DFT results

BaSeS (Cc), (010) surface, 9.9 Å film by PBE => ionization energy 4.37 eV
orthorhombic GeS (Pnma), sheet, 3 layers by HSE06@PBE => ionization energy 5.28 eV [experimental value: GeS (orthorhombic layered, Pnma): ionisation energy 5.74 eV (XPS)]
BiSeCl (Pnma), (010) surface, 8.3 Å film by MS2 => ionization energy 6.11 eV
TiGeO4 (Cmmm, #65), (010) facet, thickness t = 6.5 Å by PBE => ionization energy 7.83 eV
ordered Hf0.5Ti0.5O2 (P2/c, #13), (001) facet, thickness t = 10.1 Å by PBE => ionization energy 6.00 eV
orthorhombic LaScO3 (Pnma, #62), (001) facet, thickness t = 8.5 Å by r2SCAN+D3(BJ)-ATM => ionization energy 5.95 eV
2H-WTe2, two-dimensional structure, thickness of 3 layers by rev-vdW-DF2 => ionization energy 4.85 eV
Cd4S3Se (P3m1), (11-20) surface, 10.6 Å film by r2SCAN => ionization energy 6.20 eV
SnS2, Se substituting for S (Se_S) in a sheet, 1 out of 24 by PBE => ionization energy 6.73 eV
Bi3Sb3Se4Te5, neutral antisite Se on the Te sublattice (Se_Te) (site 5 of 5) in a sheet, periodic cell with 30 atoms by optB86b-vdW (remark: doubtful) => ionization energy 5.32 eV
rhombohedral In2O3, (0001) facet, thickness t = 9.7 Å by LAK => ionization energy 6.61 eV [experimental value: In2O3 (Ia-3): ionisation energy 8.15 eV]
WSSe (P-3m1, #164), two-dimensional structure, thickness of 3 layers by PBE+D3(BJ) (remark: doubtful) => ionization energy 5.19 eV
GeSiO4 (Cmmm), (100) surface, 15.2 Å film by SCAN => ionization energy 8.36 eV
AlBN2, thin (11-20)-oriented layer, about 7 Å thick, orientation given in the ordered crystal's axes, with scandium in place of the outermost aluminum by PBE => ionization energy 3.25 eV
ordered Ga0.4Al0.6P (Cm, #8), (010) facet, thickness t = 7.7 Å by PBEsol => ionization energy 5.61 eV
LaZnSbO (P4/nmm, #129), (100) facet, thickness t = 6.3 Å by r2SCAN => ionization energy 2.94 eV
ordered Hg0.5Zn0.5Te (R3m, #160), (11-20) facet, thickness t = 6.7 Å by PBEsol => ionization energy 5.07 eV
β-Ge3N4 (P63/m), (0001) surface, 6.2 Å film by LDA => ionization energy 6.54 eV
BaMgSi (P4/nmm), (100) surface, 4.6 Å film by PBEsol => ionization energy 2.02 eV
ScSbTe3 (P2/m, #10), two-dimensional structure, 1 ML by PBE+D3(BJ) => ionization energy 5.19 eV
PbSnO2 (P4/nmm), sheet, 4 layers by revPBE+D3(BJ) => ionization energy 4.61 eV
cotunnite-type CaH2 (Pnma), (010) surface, 5.3 Å film by HSE06@PBE => ionization energy 5.16 eV
double perovskite Sr2CoReO6, (100) facet, thickness t = 11.2 Å by PBE (remark: not the ground state; doubtful) => ionization energy 4.04 eV
GeSSe (P3m1, #156), two-dimensional structure, 1 ML by PBE+D3 (remark: doubtful) => ionization energy 5.94 eV